Simulation summary

At the r2SCAN+SOC level, Zr$_{2}$CdC (P6$_{3}$/mmc) shows a DOS within ~0.2 eV of E$_{F}$ of 0.596 states/eV per atom.
Experiment gives unstrained BaAg2GeSe4 (I222) a band gap of 1.57 eV (298 K, diffuse reflectance). According to mBEEF, BaAg$_{2}$GeSe$_{4}$ (I$\bar{4}$2m) (at the lattice parameters of BaAg$_{2}$SiSe$_{4}$) has a computed direct band gap of 1.113 eV.